Calculated properties

At the HSE06 level, Bi4Ta2O11 [P-1] shows an E_form of -1.9 eV atom⁻¹.
According to r2SCAN+rVV10, the (20-1) face of Bi1 O2 [C2/c] has a surface energy γ of 1.1 J m⁻².
At the r2SCANh level, Cu24P7NSe16S16 [Cm] shows a calculated band gap of 0.7 eV.
According to HSE06, alpha-PbO2-type ZnF2 has a calculated band gap of 6.3 eV. As measured, ZnF2 (P42/mnm) has a band gap of 7.0 eV.
At the an estimate of Ce³⁺'s light (r2SCAN+U ΔSCF and a learned potential's force constants, scaled to measurement) level, Al2 Ca3 O6 [I4/mmm] shows an estimated Eem (Ce³⁺, 5d→4f) of 1.51 eV.
At the an independent-particle absorption spectrum (r2SCAN+U, shifted to HSE06's gap) level, Mn1 Na1 O4 V1 [Pnma] (gap: HSE06, wavelength: 589, thickness: 500) shows a calculated absorption onset relative to the band gap of 0.03 eV, a RI at 589 nm of 2.12 and a birefringence at a wavelength of 589 nm of 0.067.
According to r2SCAN, MnP-type NiSi [Pnma] has a minimum optical phonon frequency at q = 0 of 159 1/cm and an ω_max(Γ) without LO-TO splitting of 414 1/cm. Experimentally, NiSi (Pnma) has a highest zone-centre phonon of 398 cm⁻¹ (film, Raman scattering at room temperature).
At the r2SCAN level, Ca1 Y1 Zn10 [Pmmm] shows an E_form of -0.3 eV atom⁻¹.
According to r2SCAN, the (100) face of Cu7 Zn16 Zr6 [Fm-3m] (remark: on (100), next to Cu and Zr) has a final-state energy for NH3 dissociation onto adjacent sites (r2SCAN) of -1.82 eV.
At the r2SCAN, against HSE06's band edges level, a Bi_Ti center in ordered Ba0.875Sr0.125TiO3 [I4mm] shows an EC − ED of 1.39 eV, an EA − EV of 1.93 eV and a deepest defect level measured from the nearest band edge of 1.39 eV.
At the HSE06 level, In6 S7 [P21/m] shows a calculated minimum direct band gap of 0.69 eV. As measured, it has a band gap of 0.75 eV (intrinsic dark conductivity).
According to HSE06, GaAlAsP [R3m] has a calculated band gap of 1.9 eV.
At the r2SCAN level, a dilute Rh solute in V9Fe3Ga4 [Pm] shows a solution enthalpy ΔH_sol of rhodium of -1.42 eV, an enthalpy of solution of Rh at saturation of -0.21 eV and a ΔV per Rh atom of 1.9 Å³.
According to r2SCAN+rVV10, As1 Ba1 F1 Zn1 [P4/nmm] has a bulk elastic modulus of 58 GPa. Measurements on As1 Ba1 F1 Zn1 (P4/nmm) find a bulk modulus of 56 GPa (powder, synchrotron XRD in a diamond anvil cell to 17.5 GPa).
According to DD-RSH-CAM, Ca4Al6O13 [I-43m] has a calculated electronic band gap from the dielectric-dependent range-separated hybrid DD-RSH-CAM of 7.98 eV.
At the G0W0 with spin-orbit coupling level, F5 Rb1 Sb1 [P1] shows a calculated band gap of 7.3 eV.